evGW0@r2SCAN run on MgHg2ZnTe4 (Pmm2), on the lattice of CdHg2ZnTe4 finished: computed band gap E_g = 1.15 eV
PBEsol run on MgS (P42/mnm) finished: mean atomic volume = 23.5 A^3/atom [measured: MgS (Fm-3m): volume = 17.61 Å³/atom (diffraction)]
SCAN run on rutile MoO2 finished: net magnetization = 0.67 Bohr magnetons per atom
PBEsol run on Sn2PtNi (P-3m1), at the lattice parameters of NiPtBi2 finished: electronic DOS in a window of about ±0.2 eV centered on the Fermi energy = 0.495 states/eV per atom, ⟨v_F⟩ = 7.668 10⁵ m/s
PBEsol run on NaIn2I2Cl (C2/c) finished: computed band gap E_g = 1.22 eV
HSE06+D3(BJ) run on ThZnBr6 (C2/m) finished: mean atomic volume = 30.7 A^3/atom
PET-MAD-S 1.6 (machine-learned potential) run on Ga6P3As2Sb (Pmm2) finished: θ_D from elastic constants = 346.4 K
MACE-MPA-0 (machine-learned potential) run on Cd4ZnS2Te3 (R3m) finished: E_form = -0.52 eV/atom